| compound | symmetry | system | method | remark | ionization energy [eV] | experimental value |
|---|---|---|---|---|---|---|
| rhombohedral Pb2SSe | R-3m, no. 166 | (11-20)-oriented surface, 4.2 Å film | HSE06 | - | 5.2 | - |
| AgCl | - | thin (001)-oriented layer, about 11 Å thick, with Na for the outermost Ag | PBEsol | - | 4.6 | - |
| triclinic InBiI2Br4 | P1, no. 1 | 2D sheet, 3 layers | PBE0@PBE | - | 7.7 | - |
| Bi2S3 | R-3m | sheet, 2 layers | r²SCAN+D4 | - | 6.3 | - |
| polar orthorhombic HfO2 | Pca21, no. 29 | (100)-oriented surface, 7.9 Å film | PW91 | - | 7.1 | - |
| monoclinic GeSiO4 | Pc, no. 7 | (010)-oriented surface, 10.2 Å film | PBE+D3 | - | 8.0 | - |
| tetragonal Li2ClF | P4/mmm, no. 123 | (110)-oriented surface, 21.2 Å film | r2SCAN | - | 7.9 | - |
| monoclinic Sn2GeSe6 | C2/m, no. 12 | 2D sheet, 1 layer | LDA | - | 5.8 | - |
| YAlInN3 | P3m1 | (11-20) surface, 4.8 Å film | PBE | - | 3.5 | - |
| Sb2Se2S | - | 2D sheet | PBEsol+D3(BJ) | doubtful | 5.5 | - |
| GaAlInSe2S | - | 2D sheet | r2SCAN | doubtful | 6.1 | - |
| Na3ScCl6 | P21/c | (010) surface, 7.2 Å film | RPBE | - | 6.6 | - |
| zinc-blende SnC | F-43m, no. 216 | (110)-oriented surface, 3.6 Å film, hydrogen-capped | LDA | - | 5.1 | - |
| rhombohedral CrBr3 | R-3, no. 148 | 2D sheet, 2 layers | SCAN | - | 7.0 | - |
| InN | F-43m | (110) surface, 5.3 Å film | revPBE+D3(BJ) | - | 5.0 | - |
| monoclinic Ga5InAs6 | Cm, no. 8 | (010)-oriented surface, 18.2 Å film | PBEsol | - | 4.9 | - |
| BaH2 | Pnma | (100) surface, 9.9 Å film | r2SCAN | - | 4.9 | - |
| gamma-InSe | - | 2D sheet, 3 layers | vdW-DF-cx | - | 5.5 | - |
| tetragonal ReNaO4 | I41/a, no. 88 | (001)-oriented surface, 11.5 Å film | r2SCAN | - | 8.4 | - |
| SnPt3S2Se6 | - | sheet | TPSS | doubtful | 5.8 | - |
| trigonal Cd2ZnSe2Te | P3m1, no. 156 | (11-20)-oriented surface, 6.6 Å film | r2SCAN | - | 5.7 | - |
| monoclinic Cu3In2YO6 | C2/m, no. 12 | (010)-oriented surface, 15.2 Å film | PBE | - | 4.5 | - |
| In2AlP2As | P3m1 | (11-20) surface, 4.1 Å film | LDA | - | 5.7 | - |
| trigonal BeCdSeTe | P3m1, no. 156 | (11-20)-oriented surface, 12.5 Å film | PBE | - | 5.5 | - |
| tiemannite (HgSe) | - | (110)-oriented surface, 8.9 Å film | PBE | - | 5.4 | HgSe (F-43m): ionisation energy = 5.8 eV (photoelectric threshold) |
| B4 MgO | - | (11-20)-oriented surface, 8.3 Å film | PBEsol | - | 5.6 | MgO (Fm-3m): ionisation energy = 6.7 eV (MIES) |
| trigonal PdRb2C2 | P-3m1, no. 164 | (11-20)-oriented surface, 10.7 Å film | revPBE | - | 2.2 | - |
| trigonal Ge3Si | P3m1, no. 156 | (11-20)-oriented surface, 10.0 Å film, hydrogen-capped | revPBE | - | 4.5 | - |
| demicheleite-(I) (BiSI) | Pnma | (010) surface, 4.2 Å film | PW91 | - | 6.4 | BiSI (Pnma): ionisation energy = 6.1 eV (approximate, BiOI contamination on sample surface) |
| GaP | - | (110)-oriented surface, 21.1 Å film | WC | - | 5.3 | ionisation energy = 6.01 eV ((110) face) |
| monoclinic Ge5SSe2Te2 | Cm, no. 8 | (010)-oriented surface, 6.0 Å film | revTPSS | doubtful: the cell's symmetry or starting geometry may have kept it from a lower structure | 4.8 | - |
| strontiofluorite (SrF2) | - | (111)-oriented surface, 10.0 Å film | PW91 | - | 7.3 | SrF2 (Fm-3m): ionisation energy = 10.96 eV (printed as work function, counted from valence band top) |